Simulation summary

[HSE06] Ni-Pd-Tl compound NiPdTl12 (space group I4/mmm): calculated bandgap = 0.0 eV
[HSEsol] Mn3Pt (space group Pm-3m), (311) surface, 5.4 Å film: calculated bandgap = 0.0 eV; vs lab value: bulk Mn3Pt (cubic L1_2, Pm-3m): band gap 0 eV (metallic, no gap)
[PBEsol+DMFT] PdCuAsO (space group P4/nmm), (100) surface, 7.8 Å film: largest equal-time local magnetic moment of any d shell = 0.876 μ_B
[optB88-vdW] Ba-Sr-Ag-Zn compound BaSrAg2Zn2 (space group P-3m1), (11-20) surface plane, d_slab = 4.6 Å: calculated bandgap = 0.0 eV
[PBEsol] Ga2AlTe3 (gallium aluminum telluride) (space group C2/m), neutral O interstitial, 36-atom supercell, elemental reference states (remark: doubtful: it includes the strain energy of another functional's geometry): formation energy E_f = -3.2 eV
[SOGGA] Nb4Pt (space group C2/m), (100) surface, 6.6 Å film: mean density of states in a window of roughly ±0.2 eV centred on EF = 1.488 states/eV per atom
[PBEsol] CeNiAs (cerium nickel arsenide) (space group P-6m2), neutral Ce-site vacancy, 24-atom host supercell: mean density of states in a window of roughly ±0.4 eV centred on EF = 2.502 states/eV per atom, near-EF spin polarization = 33.34 %, net spin magnetic moment per cell = 2.762 μ_B, largest atomic spin magnetic moment = 0.404 μ_B
[HSE12s] Ag8Si (silver silicide) (space group C2/m) (remark: doubtful): mean density of states in a window of roughly ±0.4 eV centred on EF = 0.224 states/eV per atom